compound  space group  system  theory  remark  result  measured
Ge5Si3C6  Cm  Al substituting for Si (site 3 of 3), 1 in 9  PBEsol  -  ΔE_sub 0.25 eV  -
AlNaFr2Cl6  Fm-3m  -  r²SCAN  -  cell volume per atom 28.1 Å³ per atom  -
ordered CdS0.5Se0.5(100)  Pmmn  thickness t = 5.8 Å  r²SCAN  -  average nearest-neighbor distance 2.689 angstrom; separation of the film's two opposite outermost atomic planes 4.003 angstrom; shortest nearest-neighbor distance 2.628 angstrom  -
Ti2CaN3  Immm  -  MS-B86bl  -  near-Fermi-level density of states (DOS, window half-width ≈ 0.2 eV) 0.373 states/eV per atom  -
ScPt3Al2  P63/mmc  (10-10) surface, 3.7 Å film  PBEsol  -  surface energy γ 2.03 J/m2  -
rutile tungsten dioxide  P4_2/mnm  -  r²SCAN  doubtful  near-Fermi-level density of states (DOS, window half-width ≈ 0.2 eV) 0.247 states/eV per atom  -
α-zinc orthovanadate  -  Fe_V, 1 out of 4  WC  -  cell spin magnetic moment 3 μB; maximum local spin moment 2.173 μB  -
In6Ga2TeSe5S2  Cm  -  rev-vdW-DF2  -  E_form -0.48 eV per atom  -
Mo4TaS6Se4  Cm  P_Se (site 2 of 4), 1 out of 8  rev-vdW-DF2  -  near-Fermi-level density of states (DOS, window half-width ≈ 0.4 eV) 0.316 states/eV per atom  -
SnTe  Fmmm  -  revTPSS  -  theoretical band gap 0.00 eV  SnTe (rock-salt, Fm-3m): band gap 0.3 eV (0 K, direct)
ZnLaPS(11-20)  R-3m  thickness t = 10.8 Å  HISS  doubtful: it includes the strain energy of another functional's geometry  surface energy γ 0.54 J/m2  -
ilmenite nickel titanium oxide  R-3  Bi_Ti, 1 out of 8  HSE06  not the ground state  theoretical max. energy gap near EF 1.615 eV; theoretical occupied-unoccupied gap 1.170 eV; cell spin magnetic moment 15 μB; maximum local spin moment 1.711 μB  -
AgCa2(100)  I4/mmm  thickness t = 3.7 Å  r2SCAN+SOC  -  theoretical band gap 0.00 eV  -
ZnSn4MgO6  Cm  -  LDA  -  electron effective mass m* 0.51 m0  -
InAg2AuSc4  R-3m  Au_Sc^0 (14-fold site), supercell size: 32 atoms  r²SCAN  -  near-Fermi-level density of states (DOS, window half-width ≈ 0.4 eV) 0.659 states/eV per atom  -
AlRh3La2Si4  P-4m2  v_Rh^0 (5-fold site), supercell size: 30 atoms  PBEsol  -  near-Fermi-level density of states (DOS, window half-width ≈ 0.4 eV) 0.514 states/eV per atom  -
Rh4CaP3  P4/mmm  v_P^0 (8-fold site), 32-atom supercell, referenced to the pure elements  HSE06  doubtful: it includes the strain energy of another functional's geometry  defect formation enthalpy ΔHf 3.48 eV  -
CsCo3O6  C2/m  (100) surface, 9.4 Å film  r²SCAN  -  valence band maximum below the vacuum level 5.48 eV  -
tellurium disulfide  C2  2D slab, 1-layer  sX-LDA  -  theoretical direct band gap 2.623 eV  -
Ni7Ti6(10-11)  R-3m  thickness t = 8.1 Å  r2SCAN+rVV10  -  surface energy γ 2.76 J/m2  -
ordered ZnS0.4Se0.6  Cm  P_Se (site 2 of 3), 1 out of 9  LDA  -  theoretical max. energy gap near EF 1.132 eV; theoretical occupied-unoccupied gap 0.000 eV  ZnS0.4Se0.6 (alloy, F-43m): band gap 2.83 eV (film, optical transmittance)
GaZnMoTa2  Pmc2_1  -  PET-OMAD-S (machine-learned potential)  -  E_form -0.10 eV per atom  -
CrAgTe2(10-10)  R-3m  thickness t = 3.4 Å  HSE06  -  theoretical band gap 0.00 eV  -
Sc3GeS2  P-3m1  -  HSE06  -  elastic constant C33 152.8 GPa; elastic constant C44 73.84 GPa; Poisson's ratio from the Hill-averaged bulk and shear moduli 0.227  -